Pb5S2I6 [C2/m] by r2SCAN+rVV10, corrected for spin-orbit coupling -> formation energy -0.62 eV/atom
beta-lithium gallium oxide by BEEF-vdW -> formation energy -2.05 eV/atom
alpha-tungsten monoboride by MS2 -> formation energy -0.29 eV/atom [lab value: formation enthalpy -17 kcal/mol (298 K)]
gadolinium lithium fluoride [I4_1/a] by RPBE -> formation energy -3.60 eV/atom
Cs2SnP2Se6 [P21/c] by HSE06, corrected for spin-orbit coupling -> formation energy -0.69 eV/atom
orthorhombic silicon(IV) sulfide by B3LYP (remark: it relaxed far from the starting structure) -> formation energy -0.77 eV/atom [lab value: formation enthalpy -250.6 kJ/mol, or -0.8658 eV/atom (298 K)]
ZrSe3 [P21/m] by SCAN -> formation energy -1.21 eV/atom
AlB2-type scandium diboride by r2SCANh -> formation energy -0.91 eV/atom [lab value: formation enthalpy -307 kJ/mol (298 K, solute-solvent drop calorimetry)]
Ti2CS [P6_3/mmc] by r2SCAN+D3 -> formation energy -1.47 eV/atom
FeSi-type chromium monosilicide by PET-OMATPES (a learned potential that was trained on r2SCAN), at its own relaxed structure and not DFT's -> formation energy -0.27 eV/atom [lab value: formation enthalpy -13.1 kcal/mol (298 K)]
zircon-type terbium orthovanadate by HSE06+D3 -> formation energy -3.14 eV/atom
CsCl-type TmCd by PBE -> formation energy -0.32 eV/atom
erbium monosilicide [Cmcm] by BLYP -> formation energy -0.66 eV/atom
cubic boron monophosphide by r2SCAN-L -> formation energy -0.46 eV/atom [lab value: formation enthalpy -115 kJ/mol (give or take 0.024, from β-rhombohedral boron and white phosphorus, at 298 K, by fluorine combustion calorimetry)]
quartz-type gallium orthoarsenate by r2SCAN0 -> formation energy -1.70 eV/atom [lab value: formation enthalpy -1.739 eV/atom (298 K)]
zircon-type LuVO4 [I41/amd] by r2SCAN+rVV10 -> formation energy -3.29 eV/atom
rock-salt potassium bromide [Fm-3m] by vdW-DF-cx -> formation energy -1.80 eV/atom [lab value: formation enthalpy -93.7 kcal/mol (NaCl type, 298 K)]
iron carbide Fe7C3 [Pnma] by LAK -> formation energy 0.38 eV/atom
thallium cadmium tin selenide Tl2CdSnSe4 [I-42m] by PBE+D3 -> formation energy -0.45 eV/atom
CePt intermetallic [Cmcm] by RPBE -> formation energy -1.10 eV/atom [lab value: formation enthalpy -207.6 kJ/mol (298 K, high temperature calorimetry)]
sursassite Mn2Al3Si3O11(OH)3 by revPBE+D3 (remark: D3 may have made this false) -> formation energy -2.31 eV/atom
Na2SrGeS4 [R3c] by PBEsol -> formation energy -1.20 eV/atom
orthorhombic germanium(II) sulfide [Pnma] by RPBE (remark: it relaxed far from the starting structure) -> formation energy -0.23 eV/atom [lab value: formation enthalpy -69 kJ/mol (orthorhombic)]
barium yttrium indium telluride Ba2YInTe5 [Cmc2_1] by PBEsol -> formation energy -1.31 eV/atom